DFT results

* CaZnSbH (space group R-3m): N12 calculated energy gap 0.47 eV
* hexagonal francium lutetium telluride FrLuTe2 (space group P63/mmc): revPBE0 calculated energy gap 2.78 eV
* Sr2PtCuAs2 (space group P-6m2): HSE06 calculated energy gap 0.00 eV
* cubic intermetallic Pd3Rh (space group Pm-3m): HSE06 calculated energy gap 0.00 eV
* K2AgIrCl6 (space group P-3m1), +1% uniaxial strain along [1-100]: r2SCAN calculated energy gap 2.18 eV
* Nb4GaC2P (space group P-6m2): HSE06 calculated energy gap 0.00 eV
* rhombohedral magnesium hafnium phosphide MgHfP2 (space group R-3m): optB88-vdW calculated energy gap 0.00 eV
* orthorhombic Ag1 H1 S1 (space group Aem2), (100) biaxial strain, ε = +0.75%: LC-ωPBE calculated energy gap 7.95 eV
* beta-NbNO, +1.5% (010) biaxial strain, out-of-plane dimension fixed: r2SCAN calculated energy gap 2.09 eV [lab value: NbNO (P21/c): optical gap = 2.1 eV (at an unstated temperature, on a film)]
* tetragonal intermetallic ZrTiPd (space group I4mm): HISS+SOC calculated energy gap 0.00 eV
* hexagonal C1 Sb1 Ta2 (space group P63/mmc): HSE06 calculated energy gap 0.00 eV
* rhombohedral strontium palladium selenide Sr2PdSe (space group R-3m), same cell size and shape as Ba2PdSe: B1WC calculated energy gap 1.25 eV
* tetragonal intermetallic TiPd2 (space group I4/mmm), uniaxial strain ε = +1% along [100]: PBEsol+DMFT calculated energy gap 0.00 eV
* Mg2Pb3S3Se2 (space group R-3m), +2% biaxial strain in the (10-10) plane: HSE06 calculated energy gap 0.90 eV
* orthorhombic intermetallic TaNbMo8 (space group Cmmm), (001) biaxial strain, ε = +2%: r2SCAN calculated energy gap 0.00 eV
* tetragonal intermetallic Ni4AgAl5 (space group P4/mmm): HSE06 calculated energy gap 0.00 eV
* TiAgGa (space group Amm2), on the lattice of ScAgGa: PBEsol+DMFT calculated energy gap 0.00 eV
* Ba2GeO4 (space group I4/mmm), on the lattice of Ba2SnO4: GW (G0W0 from r²SCAN) calculated energy gap 3.88 eV
* rhombohedral As1 Ga1 S1 Zn1 (space group R3m), (0001) biaxial strain, ε = +2.25%: DD-RSH-CAM calculated energy gap 1.93 eV
* orthorhombic rubidium copper hafnium sulfide Rb2Cu2HfS4 (space group C222): HSE06 calculated energy gap 3.31 eV
* monoclinic intermetallic Rh3AgGa2 (space group P2/m): PBEsol+DMFT calculated energy gap 0.00 eV
* monoclinic rubidium lanthanum bromide Rb3LaBr6 (space group C2/m), same cell size and shape as Rb3LaCl6: DD-RSH-CAM calculated energy gap 7.49 eV
* TiO2(B): HSE06 calculated energy gap 4.38 eV [lab value: band gap = 3.0 eV (TiO2 (B), n-type)]
* CsPbSbBr6 (space group P312): r²SCAN0 calculated energy gap 4.38 eV
* Na2MgSnSe4 (space group I-4): HSE06 calculated energy gap 2.71 eV
* tetragonal cesium nickel bromide Cs2NiBr5 (space group I4mm): HSE06 calculated energy gap 1.13 eV
* orthorhombic intermetallic AgCu3Al2 (space group Cmmm): r²SCAN+rVV10 calculated energy gap 0.00 eV
* orthorhombic calcium titanium oxide CaTiO3 (space group Imma), same cell size and shape as CaSnO3: HSE06 calculated energy gap 3.40 eV [lab value: unstrained CaTiO3 (Pnma): band gap = 3.2 eV (powder, 295 K, UV-vis absorption)]
* monoclinic Ca1 Cu2 S1 Se1 (space group C2/m): DD-RSH-CAM calculated energy gap 2.56 eV
* cubic copper oxide Cu2O (space group Pn-3m), (111) biaxial strain, ε = +3%: HSE06 calculated energy gap 1.95 eV [lab value: unstrained Cu2O (Pn-3m): band gap = 2.2 eV (direct)]
* monoclinic Al3 As2 In3 N3 Sb1 (space group Cm): HISS+SOC calculated energy gap 0.00 eV
* Mg2Sn3S3Se2 (space group R-3m): HSE06 calculated energy gap 0.45 eV